DFT results

With PET-MAD-S 1.6 (machine-learned potential), we obtain for orthorhombic InAl₂BSb₄ in Amm2 a bulk modulus of 54 GPa. With optB88-vdW, we obtain for trigonal SnSi₅ in P3m1 ((0001)-plane biaxial strain: +3%, cell clamped out of plane) an energy relative to the unstrained cell of 21.82 meV/atom and a mean in-plane stress, positive in tension of 4.813 GPa. With SevenNet-0 (machine-learned potential), we obtain for trigonal Ca₂H₃Br in P3̄m1 a volume of 15.1 Å³/atom. Calculations on orthorhombic Cu₃Ni₃Sn₂ in Fmmm (-3% isotropic strain within the (100) plane) with PET-OMat-S (machine-learned potential) (remark: without LO-TO splitting) yield a top optical phonon of 252 cm-1. With DFT (PBEsol), we obtain for orthorhombic Ag₂CdSiS₄ in Pmn2₁ (+0.8% isotropic strain within the (010) plane) a theoretical smallest direct gap of 1.012 eV. In experiments on unstrained Ag2CdSiS4 (Pmn21), the band gap is 2.56 eV (powder, diffuse reflectance). With HSE12+SOC, we obtain for monoclinic NbW₃Al₄ in Pm a volume of 15.5 Å³/atom. Calculations on orthorhombic ZrV₂GaN in Cmcm with r2SCAN meta-GGA yield a density of 6.844 g/cm³, a mean distance to the nearest neighbour of 2.203 Å, a lattice constant a of 2.962 Å, a lattice constant b of 10.27 Å, a lattice constant c of 8.831 Å and a mean distance from Zr to its 2 nearest neighbours of 2.244 Å. With SevenNet-0 (machine-learned potential), we obtain for rhombohedral BaIrF₆ in R3̄m a shear modulus (Hill average) of 11.97 GPa, a Young's modulus (Hill average) of 33.09 GPa, an elastic constant C11 of 57.42 GPa, an elastic constant C12 of 43.69 GPa, an elastic constant C13 of 31.86 GPa and an elastic constant C33 of 93.66 GPa.